First-principles data

With r2SCAN+rVV10, we obtain for Cs2AgRhCl6 (Fm-3m) a density of 4.45 g cm⁻³, an energy above the convex hull of competing phases of -14 meV/atom and a cohesion energy of 3.36 eV atom⁻¹.
With DD-RSH-CAM with spin-orbit coupling, we obtain for Bi2OS2 (P4/nmm) a calculated band-gap energy of 0.7 eV. In the lab, it shows an optical gap of 0.99 eV (from a Tauc plot that assumes a direct transition, at an unstated temperature, by diffuse reflectance, on a powder).
Calculations on YMgPdSn (F-43m) with r2SCAN yield an average C_abs/V of a small sphere in water (λ = 700–1350 nm) of 6.4 μm² per μm³ and an average C_abs/V of a small sphere in water (λ = 400–700 nm) of 17.7 μm² per μm³.
With anisotropic Eliashberg theory in PBEsol, we obtain for LaAuGa (I41md) a superconducting critical temperature T_c (anisotropic Migdal–Eliashberg) of 7.2 K.
With r2SCAN, we obtain for ScZrInN (P-6m2) a volume per atom of 17 Å^3/atom.
Calculations on LiY2Si2 (P4/mbm) with PBEsol yield a formation enthalpy of -0.7 eV atom⁻¹.
Calculations on K2Zn(N3)4 (I-42m) with HSE06, on the structure from r2SCAN, of the electrons alone, at long wavelengths yield a HSE06 birefringence of 0.393 and a HSE06 refractive index of 1.543.
Calculations on K3CuAu2Bi2 (C2/m) with r2SCAN+rVV10, averaged at 300 K yield an average hole effective mass of 0.51 m0.
Calculations on TaBr2F2 (Cmmm) with r2SCAN, from the optical spectrum yield a free-carrier plasma frequency ω_p of 2.42 eV.
With r2SCAN, we obtain for Co2NiBeSi4 (R-3m) a density of 5.32 g cm⁻³, an energy above the convex hull of competing phases of 35 meV/atom, a cohesion energy of 4.98 eV atom⁻¹ and a DOS at the Fermi level of 0.30 per eV per atom.
With r2SCAN+rVV10, we obtain for LiSr2Sn3 (P6/mmm) a calculated band-gap energy of 0.0 eV.
With linear response in PBEsol, we obtain for CaHgPb (P63mc) an electron-phonon coupling strength of 0.33.
With r2SCAN+rVV10, we obtain for K2Cd(SeO4)2·2H2O (P-1) a formation enthalpy of -1.3 eV atom⁻¹.
Calculations on LiAs4O6Br (C2/m) with r2SCAN+rVV10 yield a density of 3.95 g cm⁻³, an energy above the convex hull of competing phases of 26 meV/atom and a cohesion energy of 4.06 eV atom⁻¹.
With r2SCAN, we obtain for Zn3Ge2Te5 (P3m1) a high-frequency dielectric constant of 14.39.
With r2SCAN, we obtain for ordered Cs0.5Rb0.5N3 (R-3m) a density of 3.14 g cm⁻³ and a cohesion energy of 3.92 eV atom⁻¹.